How well do first-principles methods describe Re2P5 (P-1)?

Volume. Calculations give 15.68 Å³/atom with DFT (r2SCAN). In the lab it is 15.53 Å³/atom (diffraction).